Computed values

- OsSe2 (Pnnm, #58): HSE03 calculated smallest direct gap 1.031 eV
- Sn3S5Se (P3m1, #156), (0001) biaxial strain, ε_∥ = +1.5%, ε_⊥ = 0: PBE0@PBE calculated smallest direct gap 2.537 eV
- GaTe, nanosheet: DFT (LDA) calculated smallest direct gap 2.012 eV
- Li3NbS4 (P-43m, #215): HSEsol calculated smallest direct gap 4.055 eV
- MoSSe (P3m1, #156), (0001) biaxial strain, ε_∥ = +1.5%, ε_⊥ = 0: HSE06@PBE calculated smallest direct gap 1.142 eV
- ordered GeS0.5Te0.5 (Cm, #8), +2% biaxial strain parallel to (001): DFT (PBE) calculated smallest direct gap 0.652 eV
- SrAl2ZrO6 (P4/mmm, #123): DFT (PBEsol) calculated smallest direct gap 2.318 eV
- 19H-SiC, +1% biaxial strain parallel to (10-10): GFN1-xTB (tight binding) calculated smallest direct gap 3.033 eV [observed: unstrained SiC (cubic, F-43m): smallest direct gap = 6.0 eV (300 K)]
- ordered CsCl0.5Br0.5 (P4/mmm, #123), (001) biaxial strain, ε_∥ = +3.6%, ε_⊥ = 0: GW (G0W0 from LDA) calculated smallest direct gap 6.795 eV
- Pb4SnSe5 (I4/mmm), +1.5% biaxial strain in the (001) plane: MS2 (remark: doubtful: the gap is so narrow that the bands may be crossed or inverted) calculated smallest direct gap 0.087 eV
- β-BiI: HSE06@PBE calculated smallest direct gap 1.184 eV [observed: band gap = 0.14 eV (ARPES on cleaved)]
- ilmenite-type MnSnO3 (R-3, #148), -0.75% biaxial strain parallel to (0001): DFT (PBE) (remark: doubtful: the gap is so narrow that the bands may be crossed or inverted) calculated smallest direct gap 0.151 eV
- Ba2Si (Fm-3m, #225), +0.75% biaxial strain parallel to (001): hybrid DFT (HSE06) calculated smallest direct gap 0.293 eV
- TiSi2O6 (C222, #21), +1% biaxial strain parallel to (001): DFT (r2SCAN) calculated smallest direct gap 4.567 eV
- AlAs, +0.75% biaxial strain parallel to (001): GW (G0W0 from PBE) calculated smallest direct gap 2.595 eV [observed: unstrained AlAs (F-43m): smallest direct gap = 3.13 eV (Γ point)]
- InNbO4 (Cmmm), on the lattice of BiNbO4: DFT (r2SCAN) calculated smallest direct gap 2.082 eV
- ordered PbS0.2Se0.8 (Immm, #71): DFT (r2SCAN) calculated smallest direct gap 0.672 eV
- ordered GeS0.125Se0.875 (Pm, #6), shear strain of +2.4% between the [010] and [100] directions: rev-vdW-DF2 calculated smallest direct gap 0.697 eV
- ordered Ga0.25Al0.75As (Pmm2, #25): DFT (PBE) calculated smallest direct gap 1.262 eV [observed: Ga0.25Al0.75As (alloy, F-43m): smallest direct gap = 2.42 eV (300 K, Schottky barrier photoresponse)]
- zinc-blende BP (F-43m): hybrid DFT (HSE06) calculated smallest direct gap 4.347 eV [observed: BP (F-43m): smallest direct gap = 4.25 eV (film, photo- and electroreflectance)]
- ordered MgS0.25Se0.25Te0.5 (P-42m, #111): r²SCAN0 calculated smallest direct gap 3.669 eV
- ScInAl2O6 (P-3m1, #164), +2% axial strain in the [11-20] direction: revPBE calculated smallest direct gap 3.206 eV
- LaTiSbO6 (P312): GW (G0W0 from PBE) calculated smallest direct gap 4.733 eV
- C40 WSi2, (0001) biaxial strain, ε_∥ = -4.5%, ε_⊥ = 0: DFT (PBEsol) calculated smallest direct gap 0.711 eV